In₃Sn in I4/mmm by r2SCAN → heat of formation 0.06 eV/atom
ScCuS₂ in P3m1, +0.8% [0001] uniaxial strain by rev-vdW-DF2 → average volume per atom 18.2 Å³/atom; vs lab value: unstrained ScCuS2 (P3m1): volume = 18.40 Å³/atom (diffraction)
LiBeP in P4/nmm by PBEsol → a 3.597 Å, cell length c 5.991 Å, volumetric mass density 2.010 g/cm3, average nearest-neighbour interatomic distance 2.341 Å; vs lab value: a = 3.617, c = 6.032 Å, density = 1.98 g/cm³ (anti-PbFCl type)
antifluorite Rb2S in Fm-3m by GW (G0W0@PBEsol) → theoretical band gap 3.60 eV